Simulation summary

Calculations on a (010) slab of Fe₃Co in Cmmm (4.0 Å thick layer) with PBEsol (remark: doubtful) yield a near-Fermi-level density of states (DOS, window half-width ≈ 0.2 eV) of 0.983 states/eV per atom. With HSE06@PBE, we obtain for a (100) slab of Zn₂CdS₃ in Cmc2₁ (5.9 Å thick layer) an electron affinity (EA) of 3.50 eV. Calculations on Ta₃As₂P in Imm2 with MACE-MPA-0 (machine-learned potential) yield a wavenumber of the lowest-lying optical phonon at the Brillouin zone centre (negative if imaginary) of 92.69 1/cm. With PBE, we obtain for a (110) slab of PtNiGa₂ in P4/mmm (4.2 Å thick layer) (remark: doubtful: it includes the strain energy of another functional's geometry) a specific surface energy of 0.72 J/m². With optB88-vdW, we obtain for the (110) surface of CrCo2Si in Fm-3m (5.9 Å film) a near-Fermi-level density of states (DOS, window half-width ≈ 0.2 eV) of 1.155 states/eV per atom, a near-E_F spin polarization of 49.37 % and a maximum local spin moment of 2.555 μB. With PBEsol, we obtain for a neutral As vacancy (site 1 of 3) in NaH2As3O9 in P-1 (30-atom cell) a net spin magnetisation per cell of 3 μB. Calculations on NaLiTa₂O₆ in R3 with MACE-MPA-0 (machine-learned potential) yield a G_H of 70.67 GPa, an E_VRH of 172.7 GPa, an elastic stiffness coefficient c11 of 200.6 GPa, an elastic stiffness coefficient c12 of 41.04 GPa, an elastic stiffness coefficient c13 of 60.77 GPa and an elastic stiffness coefficient c33 of 206.3 GPa. With PBEsol, we obtain for a (100) slab of TiCuAl₂ in Pmn2₁ (6.2 Å thick layer) a specific surface energy of 1.74 J/m². With LDA, we obtain for a (001) film of PbF₂ (roughly 8 angstroms thick) a calculated band-gap energy of 4.29 eV. With revPBE, we obtain for carbon substituting for phosphorus in BaMn₂P₂ in I4/mmm (substitution level 1/10) a near-Fermi-level density of states (DOS, window half-width ≈ 0.4 eV) of 0.697 states/eV per atom, a near-E_F spin polarization of -38.19 %, a net spin magnetisation per cell of 13.5 μB and a maximum local spin moment of 1.474 μB. With PBEsol, we obtain for a (010) slab of ordered Hf₀.₅Zr₀.₅O₂ in P2₁/m (3.6 Å thick layer) an electron affinity (EA) of 2.49 eV. With PET-OMat-S (machine-learned potential), we obtain for the (110) surface of rock-salt ZrN in Fm-3m (8.0 Å film) a specific surface energy of 2.27 J/m². Calculations on a sheet of BN in Fmm2 (5 layers) with HSE06@PBE yield a calculated lowest direct bandgap of 5.394 eV. In the lab, BN (hexagonal (layered), P63/mmc) shows a smallest direct gap of 6.42 eV (film, 300 K, photocurrent excitation spectroscopy). With PET-OMAD-S+D3(BJ) (machine-learned potential), we obtain for aluminum substituting for tin in TiSn₂S₆ in C2/m (substitution level 1/6) a substitution energy of -0.83 eV. With PBE, we obtain for In₂GaAl₂Sb₅ in Cm a lattice constant a of 7.823 Å, a b-axis length of 4.521 Å and a lattice constant c of 18.66 Å. Calculations on a (0001) slab of ScInO₃ in R3̄ (19.1 Å thick layer) with PBEsol yield a specific surface energy of 1.24 J/m². With LDA, we obtain for Pb4Se3S in Pm-3m a calculated band-gap energy of 0.22 eV. Calculations on a neutral bromine interstitial in ordered Hf₀.₅Zr₀.₅Br₄ in P2 (30-atom cell, μ_i = μ_i(pure element)) with MACE-MPA-0 (machine-learned potential) (remark: doubtful: it includes the strain energy of another functional's geometry) yield a ΔE_f of 1.19 eV. Calculations on TaHf₂NbSi₄ in Pmmm with PET-OMAD-S (machine-learned potential) yield a cell volume per atom of 16.3 A^3/atom. Calculations on a (001) slab of theta-Al₂O₃ (11.0 Å thick layer) with PBE yield an electron affinity (EA) of 3.81 eV. Experimentally, Al2O3 (phase not stated) has an electron affinity of 1.92 eV. Calculations on a (100) slab of SnPb₃Se₂Te₂ in C2/m (7.2 Å thick layer) with vdW-DF-C09 yield an ionization potential of 3.96 eV. Calculations on a (010) slab of NaBiS₂ in Fdd2 (11.6 Å thick layer) with HSE06@PBE yield a calculated band-gap energy of 1.34 eV. In experiments on NaBiS2 (alloy, Fm-3m), the band gap is 1.4 eV (nanostructure, optical absorption). Calculations on ordered Ge₀.₈Si₀.₂ in C2/m with LDA yield a cell volume per atom of 21.7 A^3/atom. Calculations on B2 KI with PBE+D4 (remark: doubtful: it includes the strain energy of another functional's geometry) yield an E_form of -1.64 eV atom⁻¹. Experiment gives KI (Fm-3m) a formation enthalpy of -327.9 kJ/mol (compiled standard enthalpy). Calculations on a (001) slab of marcasite FeTe₂ (7.8 Å thick layer) with PBEsol (remark: doubtful) yield a WF of 4.78 eV. With LDA, we obtain for RuMnO₄ in Cmmm (remark: doubtful) a near-Fermi-level density of states (DOS, window half-width ≈ 0.4 eV) of 0.578 states/eV per atom, a near-E_F spin polarization of 2.69 % and a maximum local spin moment of 2.022 μB. With MACE-MPA-0 (machine-learned potential), we obtain for Ta substituting for Hf in D023 HfAl3 in I4/mmm (1 in 10) a substitution energy of 0.62 eV. With LDA, we obtain for In₄GaPAs₄ in Imm2 a cell volume per atom of 26.2 A^3/atom. With r2SCAN+D3(BJ), we obtain for hexagonal Na₃Sb in P6₃/mmc a calculated width of the largest electronic gap close to E_F of 1.096 eV and a calculated occupied-unoccupied gap of 1.096 eV. As measured, it has a band gap of 1.1 eV (hexagonal, Na3As type, n-type). With PBEsol, we obtain for arsenic substituting for phosphorus in orthorhombic ZrRuP (substitution level 1/8) a lattice constant a of 6.416 Å, a b-axis length of 3.870 Å, a lattice constant c of 7.308 Å, a ⟨d⟩ from the doped site to its 9 NNs of 2.648 Å and a change in average atomic volume of 1.036 %. With PBE+D3, we obtain for the neutral gallium vacancy (site 3 of 5) in ordered Ga₀.₆₂₅Al₀.₃₇₅As in P3m1 (48-atom cell, μ_i = μ_i(pure element)) (remark: doubtful: it includes the strain energy of another functional's geometry) a ΔE_f of 3.52 eV. Calculations on GaAlAsSb in P3m1 with PBEsol yield a wavenumber of the lowest-lying optical phonon at the Brillouin zone centre (negative if imaginary) of 47.18 1/cm.